DFT results

Task: estimate the r²SCAN, at 300 K with vibrations result for SrCu2S2 (space group I4/mmm).
Answer: volume at 300 K with vibrations by r2SCAN 18.24 Å³ per atom

Q: What does r²SCAN, at 300 K with vibrations give for MgIrSn (space group F-43m)?
A: The volume at 300 K with vibrations by r2SCAN is 20.40 Å³ per atom.

Q: What does r²SCAN, at 300 K with vibrations give for YZn4Al4P8 (space group P-3m1)?
A: The volume at 300 K with vibrations by r2SCAN is 20.06 Å³ per atom.

Q: What does r²SCAN, at 300 K with vibrations give for Th3Si2 (space group P4/mbm)?
A: The volume at 300 K with vibrations by r2SCAN is 25.93 Å³ per atom.
When it is measured, the volume is 25.50 Å³/atom (diffraction).

Q: What does r²SCAN, at 300 K with vibrations give for LaPd3S4 (space group Pm-3n)?
A: The volume at 300 K with vibrations by r2SCAN is 19.55 Å³ per atom.

Q: What does r²SCAN, at 300 K with vibrations give for LaRe4Ge2 (space group Cmmm)?
A: The volume at 300 K with vibrations by r2SCAN is 18.28 Å³ per atom.

Task: estimate the r²SCAN, at 300 K with vibrations result for BaBiO2I (space group Cmcm).
Answer: volume at 300 K with vibrations by r2SCAN 26.03 Å³ per atom
As measured, it has a volume of 24.69 Å³/atom (diffraction).

Q: What does r²SCAN, at 300 K with vibrations give for LuNiCd5 (space group Cmcm)?
A: The volume at 300 K with vibrations by r2SCAN is 20.41 Å³ per atom.

Task: estimate the r²SCAN, at 300 K with vibrations result for Li2MgBr4 (space group Pmn21).
Answer: volume at 300 K with vibrations by r2SCAN 29.72 Å³ per atom

Task: estimate the r²SCAN, at 300 K with vibrations result for Ho2CrO6 (space group C2/c).
Answer: volume at 300 K with vibrations by r2SCAN 12.16 Å³ per atom

Task: estimate the r²SCAN, at 300 K with vibrations result for AlWO4 (space group Immm).
Answer: volume at 300 K with vibrations by r2SCAN 10.03 Å³ per atom
In experiments on AlWO4 (C2/m), the volume is 9.78 Å³/atom (diffraction).

Task: estimate the r²SCAN+D4, at 300 K with vibrations result for ZrTe (space group P-6m2).
Answer: volume at 300 K with vibrations by r2SCAN 24.27 Å³ per atom
Experiment gives it a volume of 23.68 Å³/atom (diffraction).

Task: estimate the r²SCAN, at 300 K with vibrations result for FeCoGaSi (space group F-43m).
Answer: volume at 300 K with vibrations by r2SCAN 11.17 Å³ per atom

Task: estimate the r²SCAN, at 300 K with vibrations result for LaRu2P2 (space group I4/mmm).
Answer: volume at 300 K with vibrations by r2SCAN 17.94 Å³ per atom

Task: estimate the r²SCAN, at 300 K with vibrations result for TmZn3 (space group Pnma).
Answer: volume at 300 K with vibrations by r2SCAN 17.63 Å³ per atom

Q: What does r²SCAN, at 300 K with vibrations give for Co4BeGaSi2 (space group P4/mmm)?
A: The volume at 300 K with vibrations by r2SCAN is 10.38 Å³ per atom.

Task: estimate the r²SCAN, at 300 K with vibrations result for Hf4Al3 (space group P6/mmm).
Answer: volume at 300 K with vibrations by r2SCAN 19.21 Å³ per atom

Q: What does r²SCAN, at 300 K with vibrations give for Nd4TaNb3O16 (space group P2)?
A: The volume at 300 K with vibrations by r2SCAN is 13.56 Å³ per atom.

Q: What does r²SCAN+rVV10, at 300 K with vibrations give for KNaTe (space group Pnma)?
A: The volume at 300 K with vibrations by r2SCAN is 34.09 Å³ per atom.
Measurements on it find a volume of 33.78 Å³/atom (diffraction).

Task: estimate the r²SCAN, at 300 K with vibrations result for BaCo2Ge2O7 (space group Cmcm).
Answer: volume at 300 K with vibrations by r2SCAN 15.19 Å³ per atom

Q: What does r²SCAN, at 300 K with vibrations give for NaLi2Br3 (space group P-3m1)?
A: The volume at 300 K with vibrations by r2SCAN is 23.62 Å³ per atom.

Q: What does r²SCAN, at 300 K with vibrations give for Mg3Ni2AuH3 (space group Pmmm)?
A: The volume at 300 K with vibrations by r2SCAN is 11.25 Å³ per atom.

Q: What does r²SCAN, at 300 K with vibrations give for Na2LiBr3 (space group P-3m1)?
A: The volume at 300 K with vibrations by r2SCAN is 25.51 Å³ per atom.

Task: estimate the r²SCAN, at 300 K with vibrations result for Tl2Ba2O3 (space group I213).
Answer: volume at 300 K with vibrations by r2SCAN 21.54 Å³ per atom